First-principles data

compound & space group & case & lab value & theory & remark & net magnetic moment μ [μ_B/atom] \\
\hline
FeTe (iron telluride) & P63/mmc, No. 194 & - & - & DFT-LDA & - & 1.09 \\
wolframite-type NiMoO4 & P2/c & at 20 GPa & - & DFT (PBEsol) & - & 0.32 \\
Ni5Cu & P-6m2 & +0.75% biaxial strain in the (0001) plane & - & DFT (PBEsol) & - & 0.47 \\
Ba2FeBiO6 & Fm-3m, No. 225 & - & - & LAK & not the ground state & 0.33 \\
Ta2Co7 & C2/m, No. 12 & in the Hf2Co7 lattice & - & r²SCAN+rVV10 & - & 1.13 \\
BeMnO2 & I-42d, No. 122 & - & - & RS-DDH & not the ground state & 1.25 \\
CrNi2Al3 & P4/mmm, No. 123 & -1% (001) biaxial strain & - & BEEF-vdW & not the ground state & 0.00 \\
NdSH & P4/nmm & - & - & r2SCAN meta-GGA & - & 1.00 \\
Ba3FeSn2O9 & P-3m1, No. 164 & under uniaxial strain of +1.6% in the [11-20] direction & - & DFT (PBEsol) & - & 0.27 \\
Co2PdFe4 & I4mm, No. 107 & +1.6% (110) biaxial strain, out-of-plane dimension fixed & - & DFT (PBEsol) & - & 2.05 \\
MnRhCoGe & F-43m, No. 216 & under uniaxial strain of -1% in the [111] direction & MnRhCoGe (LiMgPdSn-type (Y-type) cubic Heusler, F-43m): saturation moment per atom 1.225 μB (5 K, vibrating sample magnetometry up to 50 kOe) & DFT-LDA & - & 1.24 \\
WTiV2O8 & Cm, No. 8 & - & - & HSE06 hybrid DFT & - & 0.33 \\
UAsTe & P4/nmm, No. 129 & - & UAsTe (I4/mmm): saturation moment per atom 0.43 μB (magnetization) & DFT (PBEsol) & - & 0.76 \\
NaLiVF6 & P312, No. 149 & - & - & DFT-LDA & - & 0.11 \\
Ni7Zn3 & C2/m, No. 12 & in the Ni7Cu3 lattice & - & DFT (PBEsol) & - & 0.13 \\
Mg3NiO4 & Cmmm, No. 65 & - & - & PBEsol+SOC & - & 0.00 \\